When the (0001) face of A-type Lu2O3 (space group P-3m1) (5.7 Å film) is calculated with PBE+D3(BJ), the calculated band gap E_g is 3.42 eV. Experiment gives bulk Lu2O3 (Ia-3) a band gap of 5.5 eV (optical edge).
We ran DFT (LDA) on high-temperature clinoenstatite (MgSiO3) (space group C2/c) and found that its calculated band gap E_g is 4.66 eV. As measured, MgSiO3 (enstatite, Pbca) has a band gap of 8.8 eV (300 K, normal-incidence specular reflectance).
When the (111) face of cubic BaF2 (7.2 Å film) is calculated with DFT-HSE06, the calculated band gap E_g is 7.67 eV. Experimentally, bulk BaF2 (fluorite, Fm-3m) has a band gap of 10.59 eV (low temperature).
We ran DFT-PBEsol on Ni4SiGe3 (space group P21/m) and found that its calculated band gap E_g is 0.00 eV.
We ran DFT-PBEsol on the (10-10) face of hexagonal FeGe (7.1 Å film) and found that its calculated band gap E_g is 0.00 eV. Experimentally, bulk FeGe (hexagonal kagome (CoSn type), P6/mmm) has a band gap of 0 eV (metallic, no gap).
When the (110) surface of zinc-blende TiC (space group F-43m) (10.0 Å film) is calculated with DFT-PBEsol, the calculated band gap E_g is 0.24 eV.
When the (001) surface of PdNiSi2 (space group P21) (4.6 Å film) is calculated with DFT-PBEsol, the calculated band gap E_g is 0.00 eV.
We ran DFT-PBE on the (10-10) surface of NiAgCu2 (space group P-3m1) (6.9 Å film) and found that its calculated band gap E_g is 0.00 eV.
When calcium magnesium lead germanide (Ca4Mg3PbGe4) (space group P-43m) is calculated with DFT-r2SCAN, the calculated band gap E_g is 0.00 eV.
When intermetallic NiIn4 (space group Ccce) is calculated with DFT-r2SCAN, the calculated band gap E_g is 0.00 eV.
When a sheet of Bi3SbTe6 (space group Cm) (2 layers) is calculated with HSE06@PBE, the calculated band gap E_g is 0.77 eV.
We ran HSE06@PBE on the (100) surface of MgAs2O6 (space group P42/mnm) (6.7 Å film) and found that its calculated band gap E_g is 3.90 eV.
When monoclinic AlGaO3 (space group C2/m) is calculated with HSE06@PBE, the calculated band gap E_g is 5.16 eV. In the lab, AlGaO3 (alloy, R-3c) shows a band gap of 6.45 eV (film, XPS energy-loss onset).
We ran HSE06@PBE on Ga2AlP3 (space group P3m1) and found that its calculated band gap E_g is 2.26 eV.
We ran DFT-r2SCAN on ecandrewsite (ZnTiO3) and found that its calculated band gap E_g is 3.48 eV. Experimentally, it has a band gap of 3.06 eV.
When the (010) face of SnSi3CGe3 (space group Cm) (3.8 Å film) is calculated with DFT-PBEsol, the calculated band gap E_g is 0.64 eV.
When the (010) surface of Hg2ZnTe3 (space group Imm2) (20.0 Å film) is calculated with DFT-HSE06, the calculated band gap E_g is 1.08 eV.
We ran GLLB-SC on a two-dimensional (2D) nanosheet of 3R-MoTe2 (2 layers) and found that its calculated band gap E_g is 1.51 eV. As measured, MoTe2 (phase not stated) has an optical gap of 1.1 eV (monolayer, approximate optical transition energy).
When Ba2In2O5 (space group Ima2) is calculated with HSE06@PBE, the calculated band gap E_g is 2.09 eV. Measurements on it find an optical gap of 2.94 eV (at an unstated temperature, by diffuse reflectance spectroscopy, on a polycrystal).
When a (001)-cut slab of lanthanum selenide (LaSe) (about 9 Å thick, with Lu for the outermost La) is calculated with SCAN, the calculated band gap E_g is 0.00 eV.
When the (11-20) face of BaYbPBr (space group R3m) (6.7 Å film) is calculated with HSEsol (remark: 4f levels left out), the calculated band gap E_g is 1.28 eV.
When KScHfSnO6 (space group Pm) is calculated with GW (G₀W₀@PBE), the calculated band gap E_g is 4.09 eV.
When a (110)-cut slab of indium phosphide (InP) (about 8 Å thick, with Bi for the outermost P) is calculated with DFT-HSE06 (remark: doubtful: the step to a band edge, which was taken from another method's bands, may not hold here), the calculated band gap E_g is 0.63 eV.
We ran HSEsol on InSb2Ga6Al3P12 (space group C2) and found that its calculated band gap E_g is 0.00 eV.